Calculated properties

- B2 YZn (space group Pm$\bar{3}$m, cubic): PBEsol density 5.867 g cm⁻³, average nearest-neighbor distance 3.050 Å, lattice parameter a 3.521 Å, average distance from the Zn site to its 8 nearest neighbors 3.050 Å; vs experiment: a = 3.578 Å (diffraction)
- ordered GeS$_{0.6}$Se$_{0.4}$ (space group Imm2, orthorhombic): PBE density 4.729 g cm⁻³, average nearest-neighbor distance 2.537 Å, lattice parameter a 3.923 Å, lattice constant b 19.61 Å, cell length c 5.634 Å, average distance from the Ge site to its 6 nearest neighbors 2.798 Å
- MoSn$_3$S$_8$ (space group R$\bar{3}$m, rhombohedral): PBE density 4.080 g cm⁻³, average nearest-neighbor distance 2.511 Å, lattice parameter a 7.499 Å, cell length c 17.76 Å, average distance from the Mo site to its 6 nearest neighbors 2.433 Å
- ordered Ge$_{0.2}$Si$_{0.8}$C (space group I$\bar{4}$m2, tetragonal): PBE density 3.761 g cm⁻³, average nearest-neighbor distance 1.907 Å, lattice parameter a 3.129 Å, cell length c 22.11 Å, average distance from the Ge site to its 4 nearest neighbors 1.969 Å
- CdCoO$_2$ (space group P$\bar{4}$m2, tetragonal): PBEsol (remark: not the ground state) density 6.287 g cm⁻³, average nearest-neighbor distance 2.001 Å, lattice parameter a 3.407 Å, cell length c 4.626 Å, average distance from the Co site to its 4 nearest neighbors 1.934 Å
- RuSi (space group Fm-3m): PBE density 7.359 g cm⁻³, average nearest-neighbor distance 2.442 Å, lattice parameter a 4.885 Å, shortest interatomic distance involving Ru 2.442 Å; vs experiment: RuSi (cubic): density 8.3 g/cm³ (from unit cell size, the other of two cubic modifications, X-ray powder diffraction)
- zinc-blende InP: PBE density 4.580 g cm⁻³, average nearest-neighbor distance 2.580 Å, lattice parameter a 5.958 Å, average distance from the In site to its 4 nearest neighbors 2.580 Å; vs experiment: density 4.78 g/cm³ (zincblende), a = 5.87 Å (cubic, single crystal)
- LiTaNCl (space group P$\bar{6}$m2, hexagonal): PBEsol density 7.463 g cm⁻³, average nearest-neighbor distance 2.298 Å, lattice parameter a 3.021 Å, cell length c 13.36 Å, average distance from the Ta site to its 6 nearest neighbors 2.366 Å
- ZnTe (space group P3m1): r2SCAN density 5.610 g cm⁻³, average nearest-neighbor distance 2.646 Å, lattice parameter a 4.320 Å, cell length c 28.28 Å, average distance from the Te site to its 4 nearest neighbors 2.647 Å; vs experiment: ZnTe (F-43m): density 5.636 g/cm³ (300 K)
- ZnCNi3 (space group Pm-3m): PBE density 7.844 g cm⁻³, average nearest-neighbor distance 2.042 Å, lattice parameter a 3.772 Å, average distance from the Zn site to its 12 nearest neighbors 2.667 Å
- Nb$_3$AlCN$_3$ (space group Pmm2, orthorhombic): r2SCAN density 7.190 g cm⁻³, average nearest-neighbor distance 2.122 Å, lattice parameter a 3.046 Å, lattice constant b 4.358 Å, cell length c 6.259 Å, average distance from the Al site to its 6 nearest neighbors 2.101 Å
- ordered In$_{0.5}$Al$_{0.5}$Sb (space group Pmc2$_1$, orthorhombic): PBEsol density 5.048 g cm⁻³, average nearest-neighbor distance 2.700 Å, lattice parameter a 4.466 Å, lattice constant b 7.724 Å, cell length c 7.349 Å, average distance from the Sb site to its 4 nearest neighbors 2.742 Å
- TlAlH$_4$ (space group C2/c, monoclinic): PBE density 5.443 g cm⁻³, average nearest-neighbor distance 1.849 Å, lattice parameter a 12.52 Å, lattice constant b 4.817 Å, cell length c 5.014 Å, β (conventional cell) 108.2 deg
- AgAuSn8 (space group C222): PBEsol density 8.355 g cm⁻³, average nearest-neighbor distance 2.861 Å, lattice parameter a 6.508 Å, lattice constant b 11.68 Å, cell length c 6.561 Å, average distance from the Ag site to its 8 nearest neighbors 2.881 Å
- Hf$_2$Zr$_4$C$_3$N$_3$ (space group Cm, monoclinic): r2SCAN density 8.932 g cm⁻³, average nearest-neighbor distance 2.293 Å, lattice parameter a 17.01 Å, lattice constant b 3.275 Å, cell length c 5.663 Å, β (conventional cell) 109.4 deg
- CuAu-ordered Ga$_{0.5}$Al$_{0.5}$As (space group P$\bar{4}$m2, tetragonal): PBE density 4.325 g cm⁻³, average nearest-neighbor distance 2.484 Å, lattice parameter a 4.063 Å, cell length c 5.734 Å, average distance from the As site to its 4 nearest neighbors 2.486 Å
- CoMgCr$_4$O$_8$ (space group F$\bar{4}$3m, cubic): r2SCAN (remark: not the ground state) density 4.771 g cm⁻³, average nearest-neighbor distance 1.978 Å, lattice parameter a 8.357 Å, average distance from the Mg site to its 4 nearest neighbors 1.972 Å
- YScO$_3$ (space group Pmm2, orthorhombic): PBE density 4.232 g cm⁻³, average nearest-neighbor distance 2.157 Å, lattice parameter a 3.507 Å, lattice constant b 3.810 Å, cell length c 5.340 Å, average distance from the Y site to its 6 nearest neighbors 2.302 Å; vs experiment: YScO3 (perovskite, Pnma): density 4.931 g/cm³ (from unit-cell volume)
- MnNiBr$_4$ (space group P4/nbm, tetragonal): PBEsol density 5.240 g cm⁻³, average nearest-neighbor distance 2.448 Å, lattice parameter a 6.651 Å, cell length c 6.208 Å, average distance from the Br site to the atoms in its nearest-neighbour shell 2.367 Å
- TiMo$_2$NbSi$_4$ (space group Pmm2, orthorhombic): r2SCAN density 6.197 g cm⁻³, average nearest-neighbor distance 2.596 Å, lattice parameter a 3.133 Å, lattice constant b 7.955 Å, cell length c 4.784 Å, average distance from the Mo site to its 12 nearest neighbors 2.775 Å
- CoF3 (space group R-3c): r2SCAN density 4.157 g cm⁻³, average nearest-neighbor distance 1.905 Å, lattice parameter a 4.924 Å, cell length c 13.23 Å, average distance from the Co site to its 6 nearest neighbors 1.905 Å; vs experiment: density 3.88 g/cm³ (hexagonal), a = 5.035, c = 13.22 Å (VF3 type)
- Fe$_2$CoPtB$_4$ (space group Pm, monoclinic): PBEsol density 10.15 g cm⁻³, average nearest-neighbor distance 1.967 Å, lattice parameter a 3.994 Å, lattice constant b 3.103 Å, cell length c 5.400 Å, β (conventional cell) 92.24 deg
- Ru$_3$Si$_2$ (space group P$\bar{6}$m2, hexagonal): r2SCAN density 8.166 g cm⁻³, average nearest-neighbor distance 2.421 Å, lattice parameter a 4.029 Å, cell length c 5.199 Å, average distance from the Si site to the atoms in its nearest-neighbour shell 2.538 Å
- Ir2GeSi (space group P21): PBE density 14.13 g cm⁻³, average nearest-neighbor distance 2.514 Å, lattice parameter a 4.850 Å, lattice constant b 4.840 Å, cell length c 4.857 Å, β (conventional cell) 91.12 deg
- BaMnCu$_2$ (space group P4/mmm, tetragonal): PBEsol density 6.946 g cm⁻³, average nearest-neighbor distance 2.670 Å, lattice parameter a 3.272 Å, cell length c 7.133 Å, average distance from the Cu site to its 5 nearest neighbors 2.565 Å
- ZrGe$_3$O$_8$ (space group Cmmm, orthorhombic): PBEsol density 5.888 g cm⁻³, average nearest-neighbor distance 1.917 Å, lattice parameter a 6.349 Å, lattice constant b 6.491 Å, cell length c 5.983 Å, average distance from the Ge site to its 6 nearest neighbors 1.919 Å
- Co2RuSi6 (space group P-3m1): PBEsol density 5.406 g cm⁻³, average nearest-neighbor distance 2.288 Å, lattice parameter a 3.775 Å, cell length c 9.646 Å, average distance from the Ru site to its 8 nearest neighbors 2.447 Å
- CoGe$_3$Ni$_2$Si$_3$ (space group I$\bar{4}$m2, tetragonal): PBEsol density 6.384 g cm⁻³, average nearest-neighbor distance 2.367 Å, lattice parameter a 3.891 Å, cell length c 16.45 Å, average distance from the Ge site to its 4 nearest neighbors 2.380 Å
- HfSi$_2$O$_6$ (space group C2, monoclinic): PBE density 3.773 g cm⁻³, average nearest-neighbor distance 1.664 Å, lattice parameter a 9.894 Å, lattice constant b 5.009 Å, cell length c 5.876 Å, β (conventional cell) 91.78 deg
- Mn2PdAu (space group Fm-3m): LDA (remark: not the ground state) density 11.76 g cm⁻³, average nearest-neighbor distance 2.666 Å, lattice parameter a 6.157 Å, average distance from the Mn site to its 8 nearest neighbors 2.666 Å
- SrRuPt (space group Imma, orthorhombic): PBEsol density 11.23 g cm⁻³, average nearest-neighbor distance 2.779 Å, lattice parameter a 5.044 Å, lattice constant b 5.558 Å, cell length c 8.100 Å, average distance from the Ru site to its 6 nearest neighbors 2.681 Å
- CaC2-I (space group I4/mmm): PBE density 2.207 g cm⁻³, average nearest-neighbor distance 1.696 Å, lattice parameter a 3.885 Å, cell length c 6.393 Å, average distance from the Ca site to its 10 nearest neighbors 2.768 Å; vs experiment: density 2.22 g/cm³ (C11 tetragonal), a = 3.89, c = 6.38 Å (I, tetragonal)